Simulation summary

Zr₂CaBaO₆ (space group Imm2)
functional: rigid-ion Morse (force field)
volume per atom: 14.0 A^3/atom

SnHfGe₄Si₂O₁₆ (space group C2/m)
functional: MACE-MPA-0 (machine-learned potential)
volume per atom: 10.0 A^3/atom

Al₄Ni₃CoMn₄Si₄ (space group P4̄3m)
functional: DFT (PBE)
volume per atom: 11.4 A^3/atom

Ti₃ZrN₄ (space group C2/m)
functional: PET-OMAD-S (machine-learned potential)
volume per atom: 9.9 A^3/atom

fcc Pt
functional: DFT (PBEsol)
volume per atom: 15.0 A^3/atom
expt.: volume 15.08 Å³/atom (diffraction)

Ca₂AsBr (space group P3m1)
functional: MS2
volume per atom: 31.9 A^3/atom

TiTaNi2Al4 (space group Pmm2)
functional: DFT (PBEsol)
volume per atom: 14.2 A^3/atom

GaFe₂O₄ (space group Fd3̄m)
functional: PET-OMat-S (machine-learned potential)
volume per atom: 10.7 A^3/atom